First-principles data

AgSnSb (F$\bar{4}$3m) by r²SCAN => shear modulus (VRH average) 6.50 GPa, aggregate Young's modulus Y (VRH) 18.84 GPa, single-crystal elastic constant C11 87.84 GPa, single-crystal elastic constant C12 50.58 GPa, single-crystal elastic constant C44 2.61 GPa, Poisson's ratio (Voigt–Reuss–Hill average) 0.450
Fe2SnSi (P4/mmm), on the lattice of Fe2GaSi by MACE-MPA-0 (machine-learned potential) => shear modulus (VRH average) 163.4 GPa, aggregate Young's modulus Y (VRH) 425.7 GPa, single-crystal elastic constant C11 564.9 GPa, single-crystal elastic constant C12 259.2 GPa, single-crystal elastic constant C13 271.3 GPa, single-crystal elastic constant C33 501.8 GPa
lanthanum zirconate (C2/m) by r²SCAN => shear modulus (VRH average) 22.65 GPa, aggregate Young's modulus Y (VRH) 63.03 GPa, Poisson's ratio (Voigt–Reuss–Hill average) 0.391, v$_{L}$ (polycrystal) 5.169 km/s, transverse elastic wave velocity in the polycrystal 2.185 km/s [observed: La2Zr2O7 (Fd-3m): Young's modulus 239 GPa (powder), Poisson's ratio 0.28, longitudinal speed of sound 6.371 km/s (polycrystal, 98.75% dense, ultrasonic reflection), transverse speed of sound 3.72 km/s (polycrystal, 98.75% dense, ultrasonic reflection); La2Zr2O7 (pyrochlore, Fd-3m): shear modulus 94.2 GPa (ceramic, 298 K, fully dense value, ultrasonic pulse-echo)]
Hf$_{2}$MnTe$_{4}$ (C2/m) by SevenNet-l3i5 (machine-learned potential) => shear modulus (VRH average) 22.66 GPa, aggregate Young's modulus Y (VRH) 57.79 GPa, Poisson's ratio (Voigt–Reuss–Hill average) 0.275, v$_{L}$ (polycrystal) 2.989 km/s, transverse elastic wave velocity in the polycrystal 1.664 km/s, Debye temperature Θ$_{D}$ from the average sound velocity 184.5 K
Sr$_{4}$SSe$_{3}$ (Cmmm) by PET-OMAD-S (machine-learned potential) => shear modulus (VRH average) 28.66 GPa, aggregate Young's modulus Y (VRH) 71.69 GPa, Poisson's ratio (Voigt–Reuss–Hill average) 0.251, v$_{L}$ (polycrystal) 4.403 km/s, transverse elastic wave velocity in the polycrystal 2.539 km/s, Debye temperature Θ$_{D}$ from the average sound velocity 273.4 K
In$_{3}$Al$_{5}$P$_{6}$As$_{2}$ (R3m) by PET-OMAD-S (machine-learned potential) => shear modulus (VRH average) 34.60 GPa, aggregate Young's modulus Y (VRH) 89.33 GPa, single-crystal elastic constant C11 122.8 GPa, single-crystal elastic constant C12 48.04 GPa, single-crystal elastic constant C13 40.51 GPa, single-crystal elastic constant C33 137.5 GPa
Ba2La2O5 (P21/c) by SevenNet-l3i5 (machine-learned potential) => shear modulus (VRH average) 35.75 GPa, aggregate Young's modulus Y (VRH) 92.03 GPa, Poisson's ratio (Voigt–Reuss–Hill average) 0.287, v$_{L}$ (polycrystal) 4.386 km/s, transverse elastic wave velocity in the polycrystal 2.397 km/s, Debye temperature Θ$_{D}$ from the average sound velocity 299.5 K
CsIH$_{6}$ (R$\bar{3}$m) by PET-MAD-S 1.6 (machine-learned potential) => shear modulus (VRH average) 3.13 GPa, aggregate Young's modulus Y (VRH) 7.83 GPa, Poisson's ratio (Voigt–Reuss–Hill average) 0.250
In$_{5}$PSb$_{4}$ (I$\bar{4}$), under an applied pressure of 3 GPa by PBEsol => shear modulus (VRH average) 22.24 GPa, aggregate Young's modulus Y (VRH) 59.38 GPa, single-crystal elastic constant C11 84.51 GPa, single-crystal elastic constant C12 44.50 GPa, single-crystal elastic constant C13 50.41 GPa, single-crystal elastic constant C33 79.43 GPa
Pb7S2Se2Te3 (R-3m) by MACE-MPA-0 (machine-learned potential) => shear modulus (VRH average) 21.61 GPa, aggregate Young's modulus Y (VRH) 55.38 GPa, single-crystal elastic constant C11 69.08 GPa, single-crystal elastic constant C12 24.49 GPa, single-crystal elastic constant C13 32.87 GPa, single-crystal elastic constant C33 60.79 GPa
Fe$_{6}$PtPdNi$_{2}$ (P4mm) by MACE-MPA-0 (machine-learned potential) => shear modulus (VRH average) 57.58 GPa, aggregate Young's modulus Y (VRH) 154.3 GPa, single-crystal elastic constant C11 259.4 GPa, single-crystal elastic constant C12 67.97 GPa, single-crystal elastic constant C13 153.0 GPa, single-crystal elastic constant C33 184.1 GPa
CaSn$_{2}$Te$_{3}$ (Immm) by PBEsol => shear modulus (VRH average) 25.48 GPa, aggregate Young's modulus Y (VRH) 64.27 GPa, Poisson's ratio (Voigt–Reuss–Hill average) 0.261, v$_{L}$ (polycrystal) 3.683 km/s, transverse elastic wave velocity in the polycrystal 2.094 km/s
Y3In3ZrTe8 (R-3m) by r²SCAN => shear modulus (VRH average) 20.26 GPa, aggregate Young's modulus Y (VRH) 48.59 GPa, single-crystal elastic constant C11 58.42 GPa, single-crystal elastic constant C12 13.39 GPa, single-crystal elastic constant C13 14.40 GPa, single-crystal elastic constant C33 43.21 GPa
Mn$_{2}$FeZn$_{3}$ (P4/mmm) by SevenNet-l3i5 (machine-learned potential) (remark: not the ground state) => shear modulus (VRH average) 42.97 GPa, aggregate Young's modulus Y (VRH) 113.8 GPa, single-crystal elastic constant C11 156.9 GPa, single-crystal elastic constant C12 74.63 GPa, single-crystal elastic constant C13 92.12 GPa, single-crystal elastic constant C33 137.6 GPa
MnFe9CoPt (I4/mmm), I4/mmm order with 100% unlike pairs by MACE-MPA-0 (machine-learned potential) => shear modulus (VRH average) 72.33 GPa, aggregate Young's modulus Y (VRH) 191.2 GPa, frequency of the highest optical mode at Γ in the computed cell 266.9 1/cm, energy per atom referenced to the P4mm atomic arrangement 14.04 meV/atom, Poisson's ratio (Voigt–Reuss–Hill average) 0.322, v$_{L}$ (polycrystal) 5.460 km/s
Ba$_{3}$Mg$_{3}$In$_{2}$Ga (P$\bar{6}$2m) by PET-OMAD-S (machine-learned potential) => shear modulus (VRH average) 9.80 GPa, aggregate Young's modulus Y (VRH) 26.11 GPa, single-crystal elastic constant C11 33.07 GPa, single-crystal elastic constant C12 17.85 GPa, single-crystal elastic constant C13 25.54 GPa, single-crystal elastic constant C33 35.41 GPa